Q: What does DFT-r2SCAN give for the cubic gadolinium pyrogermanate (331) surface (remark: may be polar)?
A: The surface energy γ is 1.43 J m⁻².

Task: estimate the DFT-r2SCAN result for C3Nb2OZr2 in R-3m, #166.
Answer: net spin moment 0.00 Bohr magnetons per atom

Task: estimate the DFT-r2SCAN result for Sn4As3Se in R-3m.
Answer: formation enthalpy -0.11 eV atom⁻¹

Task: estimate the DFT-HSE06 result for BeRuSi in I4mm, #107.
Answer: computed band-gap energy 0.47 eV

Task: estimate the r2SCAN+rVV10 result for germanium disulfide in C2/c, #15 (remark: without LO-TO splitting).
Answer: highest phonon wavenumber at q = 0 (without LO–TO splitting) 444 cm-1

Q: What does r2SCAN+rVV10 give for F2H2Sn in Im-3m, #229?
A: The formation enthalpy is -1.28 eV atom⁻¹.

Task: estimate the r2SCAN+U result for Cu11O24Y6 in P-1, #2 (remark: the magnetic order is undecided).
Answer: net spin moment 0.02 Bohr magnetons per atom

Q: What does DFT-HSE06 give for CoP4Pt in P2_1/c, #14?
A: The computed band-gap energy is 0.00 eV.

Q: What does DFT-r2SCAN give for Mo5C2 in C2/c?
A: The density is 9.23 g/cm3, the energy relative to competing phases is 51 meV atom⁻¹, the atomisation energy per atom is 6.26 eV atom⁻¹ and the density of states at the Fermi level is 0.60 per eV per atom.

Task: estimate the DFT-r2SCAN result for the (101) surface of Mg5ZnGa2 in I4/mcm.
Answer: surface energy γ 0.70 J m⁻²

Q: What does r2SCAN+rVV10 give for the As4InRb (11-2) surface in C2, #5 (remark: may be polar)?
A: The surface energy γ is 0.43 J m⁻².

Q: What does DFT-r2SCAN give for tin telluride in P2_13, #198?
A: The elastic shear modulus is 10 GPa and the Young's modulus E is 25 GPa.
Experiment gives SnTe (Fm-3m) a shear modulus of 20.8 GPa (isotropic average of measured elastic constants) and a Young's modulus of 51.2 GPa (ultrasonic pulse echo).

Task: estimate the Boltzmann equation in the hybrid HSE06, with Sr's mass set to 140 result for CeCu2O4Sr in C2/m, #12 (temperature: 300, grain: 50, mass of: Sr, mass: 140.0).
Answer: average κL at 300 K (HSE06 BTE, one element's mass modified) 10.02 W m-1 K-1, largest principal value of the HSE06 BTE lattice thermal conductivity tensor at 300 K after mass substitution on one element 13.04 W m-1 K-1, smallest principal value of the HSE06 BTE lattice thermal conductivity tensor at 300 K with the mass of one element artificially altered 7.91 W m-1 K-1, phonon thermal conductivity anisotropy (highest/lowest direction) at 300 K from the Boltzmann equation in HSE06, with mass substitution on one element 1.65, average κL without isotope scattering at 300 K (HSE06 BTE, one element's mass modified) 10.10 W m-1 K-1 and mean relative phonon linewidth at 300 K (BTE, HSE06, one element's mass changed) 2.20 %

Task: estimate the r2SCAN+U result for CaFe2Na3O12P3 in P-1, #2 (remark: the magnetic order is undecided).
Answer: maximum local magnetic moment 3.44 μB, μ0M 0.00 T and energy gain of the FM state over the most stable alternative spin configuration -2 meV per magnetic atom

Task: estimate the r2SCAN+rVV10 result for Cl46Ge7PdRb16 in I4/mmm, #139.
Answer: computed band-gap energy 1.54 eV

Task: estimate the Meep, on r2SCAN with the gap of HSE06 result for OSiTm in R-3m, #166.
Answer: 365 nm extinction ratio as a wire-grid polarizer 19.7 dB and wire grid polarizer transmission (365 nm) 70 %